Calculated properties

Q: What does GAM give for ordered BaSe$_{0.4}$S$_{0.4}$Te$_{0.2}$ (space group Immm)?
A: The volume is 38 Å3/atom.

Task: estimate the PBEsol result for ZrAuIn (space group F$\bar{4}$3m).
Answer: volume 22 Å3/atom

Q: What does SevenNet-0 (machine-learned potential) give for CuO (space group R3m) (+1.6% biaxial strain in the (0001) plane)?
A: The E(ε) − E(0) is 2.209 meV per atom and the mean in-plane stress σ$_{∥}$ (positive = tensile) is 1.927 GPa.

Q: What does HSE06+D3 give for 4H-SnS2 (space group P63mc) (+1% uniaxial strain along [11-20])?
A: The calculated bandgap is 2.2 eV.
Experimentally, unstrained SnS2 (4-layer polytype, P63mc) has a band gap of 2.22 eV (optical absorption).

Task: estimate the r²SCAN result for ordered Hg$_{0.2}$Zn$_{0.4}$Cd$_{0.4}$S$_{0.2}$Te$_{0.8}$ (space group P1) (P1 configuration, 56% heteroatomic pairs).
Answer: harmonic mean of the directional hole effective masses 0.228 m_e and ΔE relative to the C2 configuration 4.171 meV per atom

Task: estimate the PBEsol result for BiTeSe$_{3}$ (space group P2$_{1}$/m).
Answer: calculated bandgap 0.0 eV

Q: What does r²SCAN give for AgAuSn$_{8}$ (space group C222)?
A: The density of states within about 0.2 eV of the Fermi energy is 0.423 states/eV per atom.

Q: What does r²SCAN give for an ultrathin sheet of NpSO$_{5}$?
A: The net spin moment is 0.1 μB/atom.

Q: What does PBEsol give for Ta$_{2}$RuCo (space group P4/mmm) (pressurized to 8 GPa)?
A: The density of states within about 0.4 eV of the Fermi energy is 0.925 states/eV per atom and the maximum spin magnetic moment on a single atom is 1.078 μB.

Q: What does GAM give for Zr$_{5}$B$_{4}$ (space group R$\bar{3}$m)?
A: The calculated bandgap is 0.0 eV.

Task: estimate the Stillinger-Weber (force field) result for Zn₃SSeTe (space group Imm2) (remark: without LO-TO splitting).
Answer: highest-frequency Γ mode without LO–TO splitting 426 1/cm

Task: estimate the PBEsol result for pyrite-type PbO$_{2}$.
Answer: volume 13 Å3/atom
In experiments on PbO2 (P42/mnm), the volume is 13.88 Å³/atom (diffraction).